Simulation summary

Sc2RuNi (P4/mmm) (at a pressure of 5 GPa) was studied in SevenNet-0 (machine-learned potential), where its mean atomic volume equals 15.8 Å3/atom. Ag2Au (I4/mmm) was studied in LDA, where its lowest Γ-point phonon frequency excluding acoustic modes (imaginary reported as negative) equals 92.42 cm⁻¹. ordered Ge0.75Si0.25 (P-4m2) (uniaxial [001] strain of -1.5%) was studied in r2SCAN0, where its calculated minimum direct band gap equals 1.788 eV. ordered Ta0.5Nb1.5WZn (I4mm) was studied in HSE06, where its density of states N(E) averaged over approximately EF ± 0.4 eV equals 0.359 states/eV per atom, its Voigt–Reuss–Hill shear modulus equals 91.51 GPa, its modulus of elasticity (Hill average) equals 236.8 GPa, its max. Γ phonon freq. (computed cell) equals 241.4 cm⁻¹, its energy relative to the composition-weighted average of Nb2WZn and Ta2WZn in their P4/mmm forms equals -0.165 meV per atom and its polycrystalline Poisson's ratio ν (Hill average) equals 0.294. Within r2SCAN, ScHfCuZn (P4mm) is found to have a mean atomic volume of 17.5 Å3/atom. LuGe2TaO8 (I-4) was studied in r2SCAN+D3(BJ)-ATM (remark: doubtful), where its directionally averaged hole effective mass (harmonic mean) equals 3.506 mₑ. Within r2SCAN, Ti3AuN (Pm-3m) ((001) biaxial strain, ε = +3%) is found to have a density of states N(E) averaged over approximately EF ± 0.2 eV of 0.570 states/eV per atom, a spin polarisation in the vicinity of the Fermi level of 42.17 %, a maximum site-projected spin moment of 0.320 μB, a strain-induced change in total energy of 20.38 meV per atom and a half-trace of the in-plane stress tensor (compression negative) of 8.815 GPa. Within PBEsol, LiYLuF7 (Amm2) is found to have an average electron effective mass of 0.67 mₑ. ZrPdGeSi (Pmn21) was studied in r2SCAN, where its calculated density equals 7.466 g/cc, its mean distance to the closest neighbouring atom equals 2.567 Å, its lattice parameter along the a axis equals 3.987 Å, its b lattice parameter equals 6.144 Å, its c equals 5.418 Å and its average distance from the Pd site to its 7 nearest neighbors equals 2.652 Å. BaW2Se6 (C2/m) was studied in OFR2, where its calculated minimum direct band gap equals 0.549 eV. IrRh3P4S4 (R3) was studied in SCAN (remark: doubtful: it includes the strain energy of another functional's geometry), where its energy relative to the composition-weighted average of IrPS and RhPS in their P213 forms equals -0.749 meV per atom. Within PBEsol, KO (P-62m) is found to have a lowest Γ-point phonon frequency excluding acoustic modes (imaginary reported as negative) of 104.0 cm⁻¹. Na2B2ZrO6 (R-3m) was studied in PBEsol, where its static dielectric constant κ equals 16.8. Within MACE-MPA-0+D3(BJ) (machine-learned potential), H4GeNCl3 (R3) (at a pressure of 0.5 GPa) is found to have a mean atomic volume of 17.4 Å3/atom. TiNi2P2 (I4/mmm) was studied in r2SCAN, where its out-of-plane (c-axis) ρλ product equals 20.55 10⁻¹⁶ Ω m². CaPt3P (I4mm) was studied in r2SCAN, where its mean atomic volume equals 17.4 Å3/atom. La6TlIn3 (Pmm2) was studied in r2SCAN, where its ΔEf equals -0.53 eV per atom. Measurements on unstrained CuAlSe2 (chalcopyrite, I-42d) find a band gap of 2.7 eV (direct). chalcopyrite CuAlSe2 (I-42d) (+2% biaxial strain in the (100) plane, other dimensions held) was studied in r2SCAN+D3(BJ), where its calculated minimum direct band gap equals 1.295 eV. Ca6S5Se (C2/m) (at a pressure of 6 GPa) was studied in r2SCAN (remark: without LO-TO splitting), where its maximum zone-center phonon frequency (no LO-TO splitting) equals 302 cm⁻¹. Within HISS, NiAs-type SnCu (P63/mmc) (-1% biaxial strain in the (0001) plane) is found to have a lowest Γ-point phonon frequency excluding acoustic modes (imaginary reported as negative) of 100.0 cm⁻¹. In the lab, AlTaO4 (C2/m) shows a volume of 11.73 Å³/atom (diffraction). AlTaO4 (I4_1md) was studied in HSE06, where its mean atomic volume equals 10.3 Å3/atom. Within HSE06, Cu2CdSnSSe3 (Cm) is found to have a ΔEf of -0.51 eV per atom. NbRh (P4/mmm) (+3.6% shear strain between [100] and [001]) was studied in PBEsol, where its density of states N(E) averaged over approximately EF ± 0.2 eV equals 0.813 states/eV per atom, its average band velocity magnitude at EF equals 6.091 10⁵ m/s, its strain-induced change in total energy equals 7.095 meV per atom and its τ equals 4.127 GPa. Within PBEsol, ZrNbAs (I4/mmm) (under biaxial strain of +1.6% in the (001) plane, other dimensions fixed) is found to have a density of states N(E) averaged over approximately EF ± 0.2 eV of 0.541 states/eV per atom, a strain-induced change in total energy of 10.18 meV per atom and a half-trace of the in-plane stress tensor (compression negative) of 5.516 GPa. LiMgPdSn-type CrFeCoGe was studied in LDA, where its density of states N(E) averaged over approximately EF ± 0.2 eV equals 0.803 states/eV per atom, its average band velocity magnitude at EF equals 1.424 10⁵ m/s, its spin polarisation in the vicinity of the Fermi level equals 95.74 % and its maximum site-projected spin moment equals 1.579 μB. OCl2 (I4_1/amd) was studied in LDA, where its lowest Γ-point phonon frequency excluding acoustic modes (imaginary reported as negative) equals 82.78 cm⁻¹. ScWN3 (Ama2) was studied in PBEsol (remark: without LO-TO splitting), where its maximum zone-center phonon frequency (no LO-TO splitting) equals 923 cm⁻¹. TaSi4C5 (Cm) was studied in r2SCAN, where its density of states N(E) averaged over approximately EF ± 0.2 eV equals 0.200 states/eV per atom. Ru3Rh (Pm-3m) was studied in RPA@r2SCAN, where its ΔEf equals 0.06 eV per atom. KMgSb (P4/nmm) was studied in HSE06, where its calculated band gap equals 1.86 eV. Cs2LiBiCl6 (Fm-3m) was studied in HSE06@PBE, where its calculated band gap equals 4.51 eV. Within r2SCAN, KScPo2 (P6_3/mmc) is found to have a lowest Γ-point phonon frequency excluding acoustic modes (imaginary reported as negative) of 24.12 cm⁻¹, a mean high-frequency relative permittivity of 8.308 and a mean long-wavelength refractive index of 2.882.